Q: What does HSE06 hybrid DFT give for AlLaCu (space group P4/nmm)?
A: The mean atomic volume is 22.1 Å³/atom.

Task: estimate the DFT (PBEsol) result for In3Al2P4Sb (space group Imm2) (-1.6% uniaxial strain along [100]).
Answer: mean atomic volume 24.7 Å³/atom

Task: estimate the r2SCAN meta-GGA result for La3Sb2Te (space group P-3m1).
Answer: mean atomic volume 35.0 Å³/atom

Task: estimate the DFT-LDA result for MgTaZn (space group P4/nmm).
Answer: mean atomic volume 16.7 Å³/atom

Q: What does r2SCAN meta-GGA give for BeZn4SeTe4 (space group Imm2)?
A: The mean atomic volume is 26.1 Å³/atom.

Q: What does r2SCAN meta-GGA give for BeCdZn2S4 (space group R3m) (+3% biaxial strain in the (0001) plane)?
A: The mean atomic volume is 20.4 Å³/atom.

Task: estimate the LAK result for LiSnAs (space group R-3m).
Answer: mean atomic volume 24.3 Å³/atom

Q: What does Tersoff (force field) give for 6H-SiC (space group P63mc)?
A: The mean atomic volume is 9.8 Å³/atom.
Experiment gives it a volume of 10.36 Å³/atom (6-layer polytype, diffraction).

Q: What does WC give for Mg2WAu3 (space group P4/mmm)?
A: The mean atomic volume is 16.9 Å³/atom.

Q: What does r2SCAN meta-GGA give for Cd3ZnSTe3 (space group R3m)?
A: The mean atomic volume is 30.9 Å³/atom.

Q: What does r2SCAN meta-GGA give for Sc2In2AlN5 (space group R-3m)?
A: The mean atomic volume is 11.3 Å³/atom.

Task: estimate the SevenNet-0 (machine-learned potential) result for MgSc2ZrO6 (space group R3).
Answer: mean atomic volume 12.0 Å³/atom

Task: estimate the DFT (PBEsol) result for Ti2MnVPt4 (space group Cmmm) (remark: doubtful).
Answer: mean atomic volume 14.3 Å³/atom

Q: What does TM give for CaAg2SiSe3S (space group P1) (remark: doubtful: it relaxed to a cell whose proportions differ from the given one's by over 8%)?
A: The mean atomic volume is 22.8 Å³/atom.

Task: estimate the r2SCAN meta-GGA result for W5Au (space group Cmmm).
Answer: mean atomic volume 16.1 Å³/atom

Q: What does r2SCAN meta-GGA give for NbAs (space group I41md)?
A: The mean atomic volume is 17.6 Å³/atom.
Experimentally, it has a volume of 17.39 Å³/atom (diffraction).

Task: estimate the r2SCAN+D3(BJ)-ATM result for SrLuAgSe3 (space group Cmcm).
Answer: mean atomic volume 24.7 Å³/atom

Q: What does MACE-MPA-0 (machine-learned potential) give for LaSnN (space group P4/nmm)?
A: The mean atomic volume is 28.6 Å³/atom.

Task: estimate the revTPSS result for Cs3OI (space group Pm-3m).
Answer: mean atomic volume 41.4 Å³/atom

Task: estimate the DFT-LDA result for NaTlSe2 (space group P-6m2).
Answer: mean atomic volume 26.2 Å³/atom

Q: What does DFT (PBEsol) give for RuRhPt2 (space group P4/mmm)?
A: The mean atomic volume is 14.2 Å³/atom.

Q: What does TM give for monoclinic MgWO4?
A: The mean atomic volume is 11.0 Å³/atom.
Experiment gives MgWO4 (P2/c) a volume of 10.98 Å³/atom (diffraction).

Task: estimate the r2SCAN+D3(BJ)-ATM+SOC result for CsVAs2 (space group Fd-3m).
Answer: mean atomic volume 35.7 Å³/atom

Q: What does DFT (PBEsol) give for La2NiPtZn (space group Cm)?
A: The mean atomic volume is 20.9 Å³/atom.